Simulation summary

Task: estimate the TPSS result for AuCu₂AsS₄ [#111].
Answer: D(E) averaged from about 0.2 eV below to about 0.2 eV above E_F 0.442 states/eV per atom

Task: estimate the DFT (PBEsol) result for tin monophosphide [#216].
Answer: D(E) averaged from about 0.2 eV below to about 0.2 eV above E_F 1.009 states/eV per atom, ⟨v_F⟩ 4.811 10⁵ m/s and E − E(P3̄m1) 252.8 meV per atom

Task: estimate the LDA+SOC result for nickel monoselenide [#131] (+1.5% uniaxial strain along [001]) (remark: doubtful: the average over energy may be far from the value at the Fermi level itself, and can even change the other way).
Answer: D(E) averaged from about 0.2 eV below to about 0.2 eV above E_F 0.748 states/eV per atom

Task: estimate the DFT (PBE) result for delafossite PdCoO₂ [#166] (+2.4% uniaxial strain along [11-20]) (remark: doubtful).
Answer: D(E) averaged from about 0.2 eV below to about 0.2 eV above E_F 0.210 states/eV per atom

Q: What does r2SCAN meta-GGA give for rhenium ditelluride [#194]?
A: The D(E) averaged from about 0.2 eV below to about 0.2 eV above E_F is 0.798 states/eV per atom.

As measured, Ti (P63/mmc) has a shear modulus of 43.8 GPa (293 K, isotropic aggregate), a Young's modulus of 110 GPa (hcp), a C11 of 162.4 GPa (single crystal) and a C12 of 90 GPa (experimental value quoted from Landolt-Börnstein).
Q: What does rev-vdW-DF2 give for hcp titanium?
A: The D(E) averaged from about 0.2 eV below to about 0.2 eV above E_F is 1.086 states/eV per atom, the ⟨v_F⟩ is 2.727 10⁵ m/s, the shear modulus (VRH average) is 39.67 GPa, the E_Hill is 107.0 GPa, the elastic stiffness constant C11 is 170.3 GPa and the elastic stiffness constant C12 is 98.27 GPa.

Q: What does PBE+D3(BJ) give for MoReP2Cl2 [P-6m2] (at 2 GPa)?
A: The D(E) averaged from about 0.2 eV below to about 0.2 eV above E_F is 0.816 states/eV per atom.

Task: estimate the DFT (PBE) result for Ge₂SiC [#156] (+1.5% biaxial strain in the (0001) plane) (remark: doubtful).
Answer: D(E) averaged from about 0.2 eV below to about 0.2 eV above E_F 0.119 states/eV per atom

Q: What does r2SCAN meta-GGA give for Mo₃Al [#71] (+1.5% shear strain between [010] and [001])?
A: The D(E) averaged from about 0.2 eV below to about 0.2 eV above E_F is 0.712 states/eV per atom, the ⟨v_F⟩ is 3.959 10⁵ m/s, the elastic strain energy is 0.833 meV per atom and the shear stress τ is 1.145 GPa.

Q: What does revPBE give for Mo₃Cr₃Si₂ [#155]?
A: The D(E) averaged from about 0.2 eV below to about 0.2 eV above E_F is 0.637 states/eV per atom.

Task: estimate the revPBE result for β-molybdenum monoboride.
Answer: D(E) averaged from about 0.2 eV below to about 0.2 eV above E_F 0.451 states/eV per atom and ⟨v_F⟩ 5.725 10⁵ m/s

Task: estimate the DFT-LDA result for TiWTaC3 [P3m1] (-1% biaxial strain in the (0001) plane).
Answer: D(E) averaged from about 0.2 eV below to about 0.2 eV above E_F 0.344 states/eV per atom

Q: What does DFT-LDA give for Zr₄CN₂ [#139]?
A: The D(E) averaged from about 0.2 eV below to about 0.2 eV above E_F is 0.498 states/eV per atom.

Q: What does PW91 give for MgLiSn [#216]?
A: The D(E) averaged from about 0.2 eV below to about 0.2 eV above E_F is 0.450 states/eV per atom and the ⟨v_F⟩ is 8.182 10⁵ m/s.

Task: estimate the revPBE result for a freestanding sheet of titanium(IV) selenide.
Answer: D(E) averaged from about 0.2 eV below to about 0.2 eV above E_F 0.232 states/eV per atom

Task: estimate the DFT-LDA result for PdCoSi₄ [#123] (+0.75% biaxial strain in the (001) plane).
Answer: D(E) averaged from about 0.2 eV below to about 0.2 eV above E_F 0.216 states/eV per atom

Q: What does r2SCAN meta-GGA give for Ni₃In₂S₂ [#166]?
A: The D(E) averaged from about 0.2 eV below to about 0.2 eV above E_F is 0.404 states/eV per atom.

Q: What does DFT (PBE) give for PbSnS₃ [#160] (+1.6% biaxial strain in the (0001) plane) (remark: doubtful: the average over energy may be far from the value at the Fermi level itself, and can even change the other way)?
A: The D(E) averaged from about 0.2 eV below to about 0.2 eV above E_F is 0.168 states/eV per atom.

Task: estimate the r2SCAN meta-GGA result for BaNi₂GeSi [#107].
Answer: D(E) averaged from about 0.2 eV below to about 0.2 eV above E_F 0.531 states/eV per atom

Q: What does DFT (PBE) give for TiMoN₂ [#187] (-1.2% uniaxial strain along [1-100])?
A: The D(E) averaged from about 0.2 eV below to about 0.2 eV above E_F is 0.585 states/eV per atom, the ⟨v_F⟩ is 2.491 10⁵ m/s, the elastic strain energy is 1.943 meV per atom and the stress along the uniaxial loading direction (positive for tension) is -5.253 GPa.

Q: What does DFT-LDA give for CoAu₂Ag [#25]?
A: The D(E) averaged from about 0.2 eV below to about 0.2 eV above E_F is 1.149 states/eV per atom, the ⟨v_F⟩ is 2.573 10⁵ m/s, the degree of spin polarisation around E_F is -72.70 % and the maximum site-projected spin moment is 1.764 μB.

Q: What does r2SCAN meta-GGA give for InC [P63/mmc]?
A: The D(E) averaged from about 0.2 eV below to about 0.2 eV above E_F is 0.431 states/eV per atom and the ⟨v_F⟩ is 6.254 10⁵ m/s.

As measured, SrRuO3 (Pnma) has an ordered moment of 1.4 μB (for Ru, neutron powder diffraction).
Task: estimate the WC result for cubic perovskite monostrontium ruthenate.
Answer: D(E) averaged from about 0.2 eV below to about 0.2 eV above E_F 0.565 states/eV per atom, degree of spin polarisation around E_F 7.24 % and maximum site-projected spin moment 0.767 μB

Task: estimate the DFT (PBEsol) result for HgGeSb₂ [#160] (-0.8% uniaxial strain along [0001]).
Answer: D(E) averaged from about 0.2 eV below to about 0.2 eV above E_F 0.322 states/eV per atom, elastic strain energy 0.253 meV per atom and stress along the uniaxial loading direction (positive for tension) -0.386 GPa